{"compound": "Na₃O₈V₄", "space_group": "Pmmn, #59", "method": "PBE+U", "V/N [Å^3/atom]": 11.8}
{"compound": "Cd₂O₆SiSn", "space_group": "R3, #146", "system": "-1.2% biaxial strain in the (10-10) plane", "method": "GGA-PBEsol", "electron effective mass m* [m0]": 0.22}
{"compound": "FeO₆RuSc₂", "space_group": "Pmm2, #25", "method": "AM05", "remark": "doubtful: it includes the strain energy of another functional's geometry", "E_form [eV atom⁻¹]": -1.87}
{"compound": "Au₃Cu", "space_group": "Pm3̄m, #221", "method": "WC+SOC", "mean Fermi velocity ⟨v_F⟩ [10⁵ m/s]": 8.472}
{"compound": "AuPd", "space_group": "R3̄m, #166", "system": "+1.5% biaxial strain in the (10-10) plane", "method": "GGA-PBE", "electronic density of states near the Fermi level (within about 0.2 eV) [states/eV per atom]": 0.655, "mean Fermi velocity ⟨v_F⟩ [10⁵ m/s]": 5.087, "strain energy [meV atom⁻¹]": 4.434, "average in-plane stress (tensile positive) [GPa]": 2.819}
{"compound": "F₂Li", "space_group": "Cmce, #64", "system": "on the lattice of AgF2", "method": "HSEsol", "calculated bandgap energy [eV]": 0.00}
{"compound": "fcc Ir", "space_group": "Fm-3m", "observed": "bulk modulus 355 GPa (fcc, 300 K)", "method": "GGA-PBEsol", "compression modulus [GPa]": 390}
{"compound": "FeHO₂", "space_group": "C2/c, #15", "observed": "FeHO2 (Cmc21): volume 9.32 Å³/atom (diffraction)", "method": "PET-OMat-S (machine-learned potential)", "remark": "doubtful: this method may have relaxed the cell to another structure than the given one", "V/N [Å^3/atom]": 9.2}